Q: What does AM05 give for HfV2N (hafnium vanadium nitride) [P4/nmm, no. 129]?
A: The density of states within about 0.2 eV of the Fermi level is 0.861 states/eV per atom.

Task: estimate the PBEsol result for CsRb2TaSe4 (cesium rubidium tantalum selenide) [I-42m, no. 121] (remark: doubtful: the cell is unstable against strain in DFT).
Answer: elastic constant C11 34.81 GPa, elastic constant C12 3.62 GPa, elastic constant C13 3.30 GPa, elastic constant C33 35.81 GPa and elastic constant C44 -4.01 GPa

Q: What does PBEsol give for SrCa3Hg2Ge2 [P-4m2]?
A: The calculated band gap is 0.00 eV.

Q: What does PBEsol+D3 give for ordered Mg0.25Cd0.75Se0.5Te0.5 [Cmm2, no. 35]?
A: The mean electron mass is 0.10 m_e.

Q: What does GW (G0W0@r²SCAN) give for AsNO [Cc, no. 9] (at the lattice parameters of PNO)?
A: The calculated smallest direct gap is 5.691 eV.

Task: estimate the PBEsol+SOC result for HoCo3B2 (holmium cobalt boride) [P6/mmm, no. 191].
Answer: largest spin moment on one atom 3.589 μB
Measurements on HoCo3B2 (phase not stated) find an ordered moment of 5.08 μB (for Ho, 4.5 K, neutron diffraction).

Q: What does PET-OMAD-S (machine-learned potential) give for ZrIrSb [F-43m]?
A: The longitudinal speed of sound in a polycrystal is 4.827 km/s, the transverse speed of sound in a polycrystal is 2.345 km/s and the elastic Debye temperature is 285.3 K.
In experiments on ZrIrSb (F-43m), the longitudinal speed of sound is 4.479 km/s (polycrystal, 97% dense, 295 K, ultrasonic measurement), the transverse speed of sound is 2.486 km/s (polycrystal, 97% dense, 295 K, ultrasonic measurement) and the Debye temperature is 297 K (polycrystal, 97% dense, from elastic constants, from ultrasonic sound speeds).

Q: What does r²SCAN+rVV10 give for Hf3Se3S2Te [P1, no. 1]?
A: The volume is 25.7 Å³/atom.

Q: What does PBEsol+U give for SrPbFeBiO6 [F-43m, no. 216] (at the lattice parameters of SrPbFeNbO6)?
A: The net moment is 0.50 μB/atom.

Q: What does PET-OMat-S (machine-learned potential) give for RhNiCu2 intermetallic [Fm-3m, no. 225] (remark: without LO-TO splitting)?
A: The top optical phonon is 239 cm-1.

Q: What does HSEsol give for Ba2FeInO6 [Fm-3m] (remark: not the ground state)?
A: The net moment is 0.30 μB/atom.

Q: What does HSE06 give for AlB2N2P [I-4m2, no. 119] (+3% [001] uniaxial strain, lateral dimensions fixed)?
A: The calculated band gap is 2.24 eV.

Q: What does r²SCAN-L give for Rb4CdP2 (rubidium cadmium phosphide) [R-3m, no. 166]?
A: The volume is 39.9 Å³/atom.

Q: What does r²SCAN give for tantalum pentoxide [C2/m, no. 12] (-2% (100) biaxial strain)?
A: The energy relative to the unstrained cell is 6.590 meV/atom and the mean in-plane stress, positive in tension is -3.054 GPa.

Task: estimate the HSE06+BSE result for ordered Sc0.25Ga0.25Al0.5N [Pm, no. 6].
Answer: refractive index at 589 nm with excitons 2.399

Q: What does r²SCAN give for Y2Zn2AsSbO2 [P4mm, no. 99]?
A: The mean electron mass is 1.14 m_e.